Calculated properties

DFT-PBEsol predicts that Ta2NbGe2Si4 (No. 21) has a volume of 14.8 Å³ per atom.
DFT-PBEsol gives the V-Ni-Pd compound V4NiPd (No. 10) a volume of 12.7 Å³ per atom.
PET-MAD-S 1.6 (machine-learned potential) predicts that LaYO3 (lanthanum yttrium oxide) (No. 11) has a volume of 18.7 Å³ per atom.
MS0 predicts that Ti6As (titanium arsenide) (No. 162) has a volume of 18.6 Å³ per atom.
MACE-MPA-0 (machine-learned potential) predicts that Li3Tl2Br5 (lithium thallium bromide) (No. 12) (-0.5% isotropic strain within the (001) plane) has a volume of 29.1 Å³ per atom.
DFT (r2SCAN) gives In3P2 (indium phosphide) (No. 166) a volume of 22.4 Å³ per atom.
HSE06+D3(BJ) gives Nb4S3Se5 (No. 156) (uniaxial strain ε = +1.2% along [1-100]) a volume of 19.9 Å³ per atom.
rSCAN gives K2RbCsOI2 (No. 107) a volume of 39.0 Å³ per atom.
hybrid DFT (HSE06) gives PbHfSe3 (lead hafnium selenide) (No. 2) (remark: doubtful: two programs disagree under PBEsol) a volume of 29.5 Å³ per atom.
HISS predicts that SrMg2Al2 (I4/mmm) has a volume of 25.4 Å³ per atom.
DFT-PBEsol predicts that the Nb-Ag-Ga compound NbAgGa2 (No. 123) has a volume of 15.9 Å³ per atom.
DFT-PBEsol gives Cu2BeGeTe4 (No. 121) a volume of 25.1 Å³ per atom.
hybrid DFT (HSE06) predicts that Cu2ZnPbSe4 (copper zinc lead selenide) (No. 82) has a volume of 24.1 Å³ per atom.
DFT (r2SCAN) gives the Sc-Zr-In compound ScZrIn (No. 194) a volume of 22.5 Å³ per atom.
MACE-MPA-0 (machine-learned potential) predicts that the Ca-Mg compound Ca5Mg (No. 189) has a volume of 38.4 Å³ per atom.
DFT (r2SCAN) predicts that GeSiC2 (No. 115) (at 2 GPa) has a volume of 11.0 Å³ per atom.
DFT-PBEsol predicts that Sr2BiH2 (I4/mmm) has a volume of 22.6 Å³ per atom.
PET-OMAD-S (machine-learned potential) predicts that NbAs (niobium arsenide) (No. 109) has a volume of 17.2 Å³ per atom. Measurements on it find a volume of 17.39 Å³/atom (diffraction).
vdW-DF-cx predicts that AlSF (No. 156) has a volume of 19.4 Å³ per atom.
DFT-PBEsol gives Ag2CdZrS4 (silver cadmium zirconium sulfide) (No. 121) (-1.5% isotropic strain within the (100) plane) a volume of 23.5 Å³ per atom.
GFN1-xTB (tight binding) predicts that SiGe (P3m1) (at 4.5 GPa) has a volume of 22.0 Å³ per atom.
rVV10 predicts that K2Na2SnO4 (potassium sodium tin oxide) (No. 12) has a volume of 16.4 Å³ per atom.
DFT (LDA) gives Mg2Zr3O8 (C2/m) a volume of 12.6 Å³ per atom.
vdW-DF3-opt2 gives ZrSSe (No. 164) a volume of 23.7 Å³ per atom.